Computed values

Formula, Symmetry, Case, Functional, Remark, Result, experiment
CoIrPt₄, Cmmm, -, MACE-MPA-0 (machine-learned potential), -, lowest zone-center optical phonon frequency (negative if imaginary) 94.08 1/cm, -
In₃Ga₃P₂As₄, P3m1, (112̄0)-plane biaxial strain: +1.6%, r2SCAN, -, perpendicular strain ε_⊥ along the (112̄0) normal -0.909 %, -
CuCNSe, P6₃mc, lattice parameters set to CuCNS values, SCAN+rVV10, -, computed E_g^dir 2.100 eV, -
HfPt₆Ag, Cmmm, Cmmm atomic arrangement, PBEsol, -, DOS near E_F (about ±0.4 eV) 0.804 states/eV per atom; E − E(P4/mmm ordering) 30.68 meV atom⁻¹, -
CaYZn₂Ga₂, P3̄m1, -, PBEsol, -, DOS near E_F (about ±0.2 eV) 0.397 states/eV per atom, -
CsCuAs, C2/m, -, r2SCAN, -, ΔH_f -0.39 eV per atom, -
LuNiGa₅, P4/mmm, (001)-plane biaxial strain: +3%, PET-MAD-S 1.6 (machine-learned potential), -, atomic volume 17.2 Å3/atom, -
Ca3Mg6Sb2PAs3, P31m, -, TPSS, doubtful: it includes the strain energy of another functional's geometry, ΔH_f -0.92 eV per atom, -
HfFe4Cu, F-43m, -, r2SCAN, -, ΔH_f 0.00 eV per atom, -
Ti₂NbSn, P4₂/mmc, -, PBEsol, -, atomic volume 17.7 Å3/atom, -
LaYCu₂O₄, P3̄m1, -, GAM, doubtful, hole conductivity effective mass (directional harmonic mean) 3.009 m_0, -
cubic titanium trialuminide, -, -, rSCAN, -, DOS near E_F (about ±0.2 eV) 0.550 states/eV per atom; average electron speed at the Fermi level 5.417 10⁵ m/s, -
Cs3Ag3As2, R-3m, -, PBEsol, -, hole conductivity effective mass (directional harmonic mean) 0.932 m_0, -
Cr₄BC, I422, -, MACE-MPA-0 (machine-learned potential), -, Hill shear modulus 208.6 GPa; Hill Young's modulus E_H 520.1 GPa; elastic stiffness coefficient c11 662.5 GPa; elastic stiffness coefficient c12 203.7 GPa; elastic stiffness coefficient c13 205.2 GPa; elastic stiffness coefficient c33 539.3 GPa, -
C₁₀H₄Br₄N₂, Cc, external pressure of 2 GPa, rVV10, without LO-TO splitting, top zone-centre optical mode 3151 1/cm, -
Li2GeO3, Cmc21, -, rigid-ion Morse (force field), -, atomic volume 11.0 Å3/atom, volume = 10.66 Å³/atom (diffraction)
Cu2SnSiCl12, P-1, -, PBEsol, -, atomic volume 25.8 Å3/atom, -
BiIn₂TiTe₆, Cm, -, r2SCAN+D3(BJ), -, DOS near E_F (about ±0.2 eV) 0.460 states/eV per atom, -
Ti12CO3N2, Cmm2, at 7.5 GPa, HSE06, -, atomic volume 11.8 Å3/atom, -
Sn₄PbSe₅, I4/m, -, r2SCAN, -, mass density 6.452 g/cm3; mean nearest-neighbor separation 2.986 Å; unit cell dimension a 9.569 Å; lattice parameter c 6.053 Å; mean distance d_avg of the 5 nearest atoms from the Pb site 3.056 Å, -
InGa₄N₂As₃, R3m, +1.2% axial strain in the [112̄0] direction, PET-MAD-S 1.6 (machine-learned potential), -, "elastic strain energy 0.601 meV atom⁻¹; σ (uniaxial, tension positive) 0.911 GPa", -
Zr₃TiV₂Ge₄, Amm2, -, HSE06, -, DOS near E_F (about ±0.2 eV) 0.377 states/eV per atom, -
CaTiCl6, R-3, -, LDA, -, hole conductivity effective mass (directional harmonic mean) 0.945 m_0; Hill shear modulus 15.19 GPa; Hill Young's modulus E_H 38.98 GPa; elastic stiffness coefficient c11 50.05 GPa; elastic stiffness coefficient c12 15.36 GPa, -
Li₈Cu, I4/mmm, (100)-plane biaxial strain: +2%, BEEF-vdW, -, DOS near E_F (about ±0.2 eV) 0.467 states/eV per atom, -
NiAu₈, I4/mmm, -, r2SCAN, -, unit cell dimension a 8.681 Å; lattice parameter c 4.019 Å; mass density 17.92 g/cm3; mean nearest-neighbor separation 2.821 Å; shortest center-to-vertex distance in the Au coordination polyhedron 2.797 Å; distance from Au to its farthest first-shell neighbor 2.983 Å, -
Ti₂CoPd₂Si₄, P3̄m1, -0.8% axial strain in the [112̄0] direction, PET-OMAD-S (machine-learned potential), -, "elastic strain energy 0.359 meV atom⁻¹; σ (uniaxial, tension positive) -0.906 GPa", -
Hf₂TaPtSi₄, Pmm2, -, HSE06, -, computed electronic band gap 0.00 eV, -
MoNi3, Pmmm, -, r2SCAN, -, DOS near E_F (about ±0.2 eV) 0.994 states/eV per atom; average electron speed at the Fermi level 2.976 10⁵ m/s; Hill shear modulus 94.34 GPa; Hill Young's modulus E_H 250.7 GPa; energy per atom referenced to the Pmmn structure 94.74 meV atom⁻¹; Voigt-Reuss-Hill Poisson ratio ν_VRH 0.329, -
Rb2PdH6, Fm-3m, -1% biaxial strain in the (001) plane, LDA+SOC, doubtful, hole conductivity effective mass (directional harmonic mean) 1.854 m_0, -
Sr₂TaNO₃, Immm, external pressure of 8 GPa, PBEsol, -, computed electronic band gap 0.46 eV, -
BaGe₃Te₄, Pm, -, B3LYP, -, computed E_g^dir 1.441 eV, -
NaTbSe₂, R3̄m, (112̄0)-plane biaxial strain: +3%, PBEsol, -, maximum site-projected spin moment 5.756 μB; elastic strain energy 10.57 meV atom⁻¹; mean in-plane stress (negative in compression) 2.189 GPa, -